First-principles data

evGW0 from r2SCAN run on MgO4Zn3 in Pmn21 finished: evGW0 direct band gap = 4.22 eV; vs experimental value: MgO4Zn3 (alloy, P63mc): band gap 3.83 eV (film, optical absorption)
evGW0 from r2SCAN run on Al2O7Si2 in C2/c finished: evGW0 direct band gap = 9.21 eV
evGW0 from r2SCAN run on chalcopyrite As2CdSi in I-42d finished: evGW0 direct band gap = 1.55 eV; vs experimental value: band gap 1.55 eV
evGW0 from r2SCAN run on GaInTe3 in Cc finished: evGW0 direct band gap = 1.73 eV
evGW0 from r2SCAN run on chalcopyrite MgP2Si finished: evGW0 direct band gap = 2.40 eV; vs experimental value: band gap 2.34 eV (chalcopyrite, UV-vis-NIR transmittance)
evGW0 from r2SCAN run on gamma-O3W finished: evGW0 direct band gap = 3.30 eV; vs experimental value: smallest direct gap 3.5 eV (direct optical gap, photoelectrochemical)
evGW0 from r2SCAN run on MgZrO3 in R-3 finished: evGW0 direct band gap = 7.36 eV
evGW0 from r2SCAN run on wolframite-type InNbO4 finished: evGW0 direct band gap = 5.50 eV
evGW0 from r2SCAN run on AsBeLi in P4/nmm finished: evGW0 direct band gap = 2.41 eV
evGW0 from r2SCAN run on Al2CS in I-42d finished: evGW0 direct band gap = 3.08 eV
evGW0 from r2SCAN run on hexagonal Al4C4Si finished: evGW0 direct band gap = 3.01 eV; vs experimental value: smallest direct gap 3.2 eV (hexagonal wurtzite-type Al4C4Si, phase modulated spectroscopic ellipsometry)
evGW0 from r2SCAN run on Ca2NbO6Y in P21/c finished: evGW0 direct band gap = 6.02 eV